Calculations on wurtzite AlN co-doped with Be (16.7% of cation sites) and Hf (16.7% of cation sites) (zero pressure, one Al32Be8Hf8N48 SQS) with r2SCAN (remark: not checked against measurements) yield a cell length a of 3.170 Å and a lattice parameter c of 4.907 Å. Calculations on wurtzite GaN with Zn on 25% of the cation sites and Ti on 25% of the cation sites (stress-free, one quasi-random Ga24Zn12Ti12N48 cell) with r2SCAN (remark: not checked against measurements) yield a cell length a of 3.231 Å and a lattice parameter c of 5.197 Å. With HSE06, we obtain for polar orthorhombic (Pca2_1) HfO2, La on 3.12% of cation sites, Al on 3.12% of cation sites, compensating O vacancies on 1.56% of O sites (zero pressure, one Hf30LaAlO63 SQS) (remark: not checked against measurements) a cell length a of 5.246 Å, a b-axis length of 5.027 Å and a lattice parameter c of 5.083 Å. With LDA, we obtain for rutile TiO2 ((111) film strained 50% of the way to the lattice of IrO2, space group C2/m, the ideal rutile cell's axes a ≤ b) (remark: not checked against measurements; its symmetry isn't settled) an a-axis length of 4.530 Å, a cell length b of 4.530 Å, a c of 2.938 Å, a volume per formula unit of 30.14 Å^3 and a maximum absolute deviation of the lattice angles α, β, γ from 90° of 0.9 °. Calculations on wurtzite ZnO doped with 4.17% Mg on the cation sites (zero pressure, one Zn46Mg2O48 SQS) with r²SCAN+rVV10 (remark: not checked against measurements) yield a cell length a of 3.227 Å and a lattice parameter c of 5.193 Å. With PBEsol, we obtain for wurtzite-type AlN (under no external stress) a cell length a of 3.113 Å and a lattice parameter c of 4.983 Å. With r²SCAN+rVV10, we obtain for perovskite-phase LaLuO3 (epitaxial (001) film, +1% in-plane biaxial strain, P21/m symmetry, axes apc ≤ bpc) (remark: not checked against measurements) an a-axis length of 4.192 Å, a cell length b of 4.192 Å, a c of 4.119 Å, a volume per formula unit of 72.33 Å^3, an average bond angle at anions shared by neighboring octahedra of 143.0 ° and a maximum absolute deviation of the lattice angles α, β, γ from 90° of 1.8 °. Calculations on wurtzite GaN with Sc on 41.7% of the cation sites ((0001) film at +3% biaxial strain, one quasi-random Ga28Sc20N48 cell) with r²SCAN+rVV10 (remark: not checked against measurements) yield a cell length a of 3.433 Å and a lattice parameter c of 4.954 Å. Calculations on wurtzite ZnO with Se on 2.08% of the anion sites (stress-free, Zn48O47Se cell) with PBEsol (remark: not checked against measurements) yield a cell length a of 3.243 Å and a lattice parameter c of 5.238 Å. Calculations on Be-doped zincblende Al0.67Sc0.33N (18.8% cation substitution) with charge-compensating vacancies on 6.25% of the N sites (zero pressure, one Al23Sc16Be9N45 SQS) with r²SCAN+rVV10 (remark: not checked against measurements) yield a cell length a of 4.485 Å. Calculations on layered hexagonal (held flat) GaN with B on 8.33% of the cation sites (clamped to the wurtzite phase's (0001) plane at +2% biaxial strain, one quasi-random Ga44B4N48 cell) with r2SCAN (remark: not checked against measurements) yield a cell length a of 3.194 Å and a lattice parameter c of 5.049 Å. Calculations on layered hexagonal (held flat) AlN with Sc on 16.7% of the cation sites (clamped to the wurtzite phase's (0001) plane at -1% biaxial strain, one quasi-random Al40Sc8N48 cell) with r²SCAN+rVV10 (remark: not checked against measurements) yield a cell length a of 3.148 Å and a lattice parameter c of 4.496 Å. Calculations on wurtzite AlN co-doped with In (8.33% of cation sites) and Lu (8.33% of cation sites) (zero pressure, one Al40In4Lu4N48 SQS) with r2SCAN (remark: not checked against measurements) yield a cell length a of 3.193 Å and a lattice parameter c of 5.086 Å. With r²SCAN+rVV10, we obtain for Y/F co-doped BaTiO3 perovskite (1 Y replacing Ti and 1 F replacing O per 8 f.u.) (lowest-energy config. found, stress = 0, SG P1, pseudocubic a ≤ b ≤ c) (remark: not checked against measurements) an a-axis length of 4.050 Å, a cell length b of 4.069 Å, a c of 4.076 Å, a volume per formula unit of 67.18 Å^3, an average bond angle at anions shared by neighboring octahedra of 171.8 ° and a maximum absolute deviation of the lattice angles α, β, γ from 90° of 0.2 °. Calculations on Cu3Au-type TiIr3 with PBEsol yield a cell length a of 3.833 Å. Measurements on it find a = 3.845 Å (AuCu3 type). Calculations on SrTiO3 perovskite with 2 In on Ti sites and 1 oxygen vacancy per 4 f.u. (lowest-energy config. found, stress = 0, SG Cm, pseudocubic a ≤ b ≤ c) with r²SCAN+rVV10 (remark: not checked against measurements) yield an a-axis length of 3.969 Å, a cell length b of 4.046 Å, a c of 4.089 Å, a volume per formula unit of 65.61 Å^3, an average bond angle at anions shared by neighboring octahedra of 158.5 ° and a maximum absolute deviation of the lattice angles α, β, γ from 90° of 1.9 °. Calculations on the polar orthorhombic Pca2_1 phase of HfO2 with 12.5% of its cations replaced by Al clustered on neighbouring sites and 3.12% of its O sites vacant for charge compensation (Hf28Al4O62 cell at its equilibrium lattice parameters) with PBEsol (remark: not checked against measurements) yield a cell length a of 5.227 Å, a b-axis length of 4.975 Å and a lattice parameter c of 5.022 Å. With LDA, we obtain for Sr3Ti2O7 in the Ruddlesden-Popper structure with 4 substitutional Ca on the Sr sublattice per 2-formula-unit cell (lowest arrangement found, stress-free, space group Cmc21, the ideal Ruddlesden-Popper cell's axes a ≤ b) (remark: not checked against measurements) an a-axis length of 3.838 Å, a cell length b of 3.838 Å, a c of 19.072 Å, a volume per formula unit of 140.44 Å^3, an average bond angle at anions shared by neighboring octahedra of 165.6 ° and a maximum absolute deviation of the lattice angles α, β, γ from 90° of 0.6 °. With PBEsol, we obtain for the rock-salt phase of AlN containing 2.08 at.% Mg (cation basis) and 2.08 at.% O (anion basis) (zero pressure, one Al47MgN47O SQS) (remark: not checked against measurements) a cell length a of 4.050 Å. With r2SCAN, we obtain for Mg+V co-substituted AlN in the zinc blende structure (cation site fractions: Mg 16.7%, V 8.33%) (zero pressure, one Al36Mg8V4N48 SQS) (remark: not checked against measurements) a cell length a of 4.433 Å. Calculations on (Mg, Zr)-codoped AlN in the rocksalt structure (12.5% and 12.5% of cation sites, respectively) (zero pressure, one Al36Mg6Zr6N48 SQS) with PBEsol (remark: not checked against measurements) yield a cell length a of 4.172 Å. Calculations on (Ca, Ge) co-doped layered hexagonal GaN with 8.33% Ca and 8.33% Ge on the cation sites, layers held flat (zero pressure, one Ga40Ca4Ge4N48 SQS) with LDA (remark: not checked against measurements) yield a cell length a of 3.348 Å and a lattice parameter c of 4.576 Å. Calculations on wurtzite AlN co-doped with In (12.5% of cation sites) and Gd (12.5% of cation sites) (zero pressure, one Al36In6Gd6N48 SQS) with HSE06 (remark: not checked against measurements) yield a cell length a of 3.249 Å and a lattice parameter c of 5.162 Å. Calculations on the polar Pca2₁ phase of HfO2 with 18.8 cat.% La and compensating vacancies on 4.69% of O sites (zero pressure, one Hf26La6O61 SQS) with LDA (remark: not checked against measurements; the polar phase is strongly distorted) yield a cell length a of 5.212 Å, a b-axis length of 5.120 Å and a lattice parameter c of 5.119 Å. Calculations on HfO2 (Pca2₁) doped with Ti at 12.5% of the cation sublattice ((001) film, -2% epitaxial strain, one Hf28Ti4O64 SQS supercell) with LDA (remark: not checked against measurements) yield a cell length a of 5.053 Å, a b-axis length of 4.838 Å and a lattice parameter c of 5.037 Å. Calculations on LiRuIn2 (No. 225) with RPBE yield a cell length a of 6.5845 Å. Measurements on LiRuIn2 (Fm-3m) find a = 6.439 Å (diffraction). Calculations on perovskite-phase CdTiO3 (stress-free, space group Pna21, pseudocubic axes a ≤ b ≤ c) with PBEsol yield an a-axis length of 3.781 Å, a cell length b of 3.781 Å, a c of 3.824 Å and a volume per formula unit of 54.64 Å^3. Calculations on Sc-substituted wurtzite GaN (33.3% of all cation sites) with neighboring c-plane cation layers filled one by one (Ga32Sc16N48 cell at its equilibrium lattice parameters) with HSE06 yield a cell length a of 3.287 Å and a lattice parameter c of 5.280 Å. With LDA, we obtain for zinc blende Al0.75Sc0.25N with Ga on 50% of the cation sites (stress-free, one quasi-random Ga24Sc12Al12N48 cell) a cell length a of 4.515 Å. Calculations on Co (No. 194) (at a constant hydrostatic tensile stress of 2 GPa) with RPBE yield a cell length a of 2.525 Å and a c of 4.086 Å. Calculations on HfCo3B2 (No. 191) with r2SCAN (remark: the lattice has imaginary phonons at 295 K in one or more functionals) yield a cell length a of 4.789 Å and a c of 3.028 Å. As measured, it has a = 4.84, c = 3.036 Å (diffraction). Calculations on the polar Pca2₁ phase of ZrO2 with 6.25 cat.% Ni and compensating vacancies on 3.12% of O sites (zero pressure, one Zr30Ni2O62 SQS) with r²SCAN+rVV10 (remark: not checked against measurements) yield a cell length a of 5.243 Å, a b-axis length of 5.062 Å and a lattice parameter c of 5.095 Å.